First-principles data

intermetallic YScPb (space group No. 139), (100) slab, 4.5 Å film by r²SCAN => calculated bandgap energy 0.00 eV
B2 NiAl (space group No. 221) by WC => near-Fermi-level density of states (DOS, window half-width ≈ 0.2 eV) 0.413 states/eV per atom, Fermi-surface average of vF 7.364 10⁵ m/s
PtNiSe2 (platinum nickel selenide) (space group No. 160), 2D sheet, 1 layer by PBE+D3(BJ) => cleavage energy Ecl 0.90 J/m²
intermetallic TiAl2 (space group No. 63), (001) slab, 5.6 Å film by SevenNet-0 (machine-learned potential) => surface energy 1.44 J/m²
Zn2PBr (space group No. 156), 2D sheet, 4 layers by r²SCAN+D3(BJ) => cleavage energy Ecl 0.32 J/m²
NbW2CN2 (space group P-6m2), (11-20) surface, 5.8 Å film by GGA-PBE => electron work function 4.48 eV
ScGaN2 (scandium gallium nitride) (space group No. 166), (11-20) slab, 7.8 Å film by GGA-PBEsol => mean nearest-neighbor separation 2.064 Å, slab thickness between the outermost nuclei 6.207 Å, shortest interatomic contact 2.042 Å
CdO (cadmium oxide) (space group No. 225) by r²SCAN => average volume per atom 13.2 Å³/atom [experiment: volume = 12.94 Å³/atom (diffraction)]
antifluorite Li2S, (110) slab, 6.1 Å film by GGA-PBEsol => VBM depth below vacuum 5.32 eV
wurtzite SiGe (space group No. 186), (11-20) slab, 3.9 Å film, hydrogen-capped by rev-vdW-DF2 => VBM depth below vacuum 5.67 eV
Si4CGe3 (space group No. 160), neutral germanium vacancy (VGe) (site 2 of 3), 32-atom cell by GGA-PBEsol => near-Fermi-level density of states (DOS, window half-width ≈ 0.4 eV) 0.211 states/eV per atom
Hf3Zr2N5 (hafnium zirconium nitride) (space group No. 71), (010) slab, 4.5 Å film by r²SCAN => near-Fermi-level density of states (DOS, window half-width ≈ 0.2 eV) 0.445 states/eV per atom
cubic ScN, (001) slab, 18.0 Å film by r²SCAN => calculated minimum direct band gap 0.219 eV [experiment: bulk ScN (rock-salt, Fm-3m): smallest direct gap = 2.1 eV]
Hf3ZrN4 (hafnium zirconium nitride) (space group No. 12), (010) slab, 6.4 Å film by GGA-PBEsol => near-Fermi-level density of states (DOS, window half-width ≈ 0.2 eV) 0.431 states/eV per atom
CdZnO2 (cadmium zinc oxide) (space group No. 115) by WC => average volume per atom 14.0 Å³/atom
WTaTe4 (space group P-6m2), Fe substituting for Ta, 1 in 4 by rev-vdW-DF2 (remark: doubtful) => near-Fermi-level density of states (DOS, window half-width ≈ 0.4 eV) 0.231 states/eV per atom